DFT results

alpha-Ti was studied in DFT (PBEsol), where its DOS within ~0.2 eV of E_F equals 1.059 states/eV per atom, its mean Fermi speed equals 2.601 10⁵ m/s, its VRH shear modulus G equals 44.85 GPa, its aggregate Young's modulus Y (VRH) equals 119.6 GPa, its second-order elastic constant C11 equals 179.2 GPa and its second-order elastic constant C12 equals 93.03 GPa. Experiment gives it a shear modulus of 44 GPa (α (hcp), 293 K), a Young's modulus of 107 GPa (>99% pure), a C11 of 162.4 GPa (single crystal, 300 K) and a C12 of 92 GPa (hcp, single crystal, 298 K). Sn2SiGeO8 (space group Immm) (-2.25% biaxial strain in the (001) plane, other dimensions held) was studied in rigid-ion Morse (force field), where its E(ε) − E(0) equals 24.80 meV per atom and its mean in-plane normal stress in the tension-positive convention equals -18.05 GPa.